At the DD-r2SCANH with spin-orbit coupling level, MgHfN2 (No. 141) shows a computed energy band gap of 1.94 eV.
At the HSE06 hybrid DFT level, SrY2Si3O10 (No. 2) shows a computed energy band gap of 6.82 eV.
According to r2SCAN meta-GGA, Sc6Ir2O (No. 14) has a computed energy band gap of 0.00 eV.
According to r2SCAN+D4, ZrGeTe4 (Cmc21) has a computed energy band gap of 0.52 eV. When ZrGeTe4 (Cmc21) is measured, the optical gap is 0.5 eV (roughly, an indirect gap, at room temperature, from a Tauc plot, on bulk flakes).
At the HSE06 hybrid DFT level, CuNi2Mn3(PO4)6 (No. 146) shows a computed energy band gap of 1.09 eV.
According to HSE06 hybrid DFT, Cu2CdSiSe3S (Cm) has a computed energy band gap of 1.68 eV.
At the HSE06+D3 level, Na2In2GeS6 (No. 9) shows a computed energy band gap of 3.38 eV. In the lab, it shows a band gap of 3.17 eV (powder, 298 K, UV-vis diffuse reflectance).
According to HSE06 hybrid DFT, IOF3 (P212121) has a computed energy band gap of 4.90 eV.
At the r2SCAN+rVV10 level, CsYTe4 (P4/nbm) shows a computed energy band gap of 0.34 eV.
At the r2SCAN meta-GGA level, Cu2CdSiSeS3 (No. 8) shows a computed energy band gap of 1.24 eV.
According to DD-RSH-CAM with spin-orbit coupling, MoSb2O6 (No. 2) has a computed energy band gap of 2.69 eV.
At the HSE06 hybrid DFT level, MnAlSi (No. 107) shows a computed energy band gap of 2.04 eV.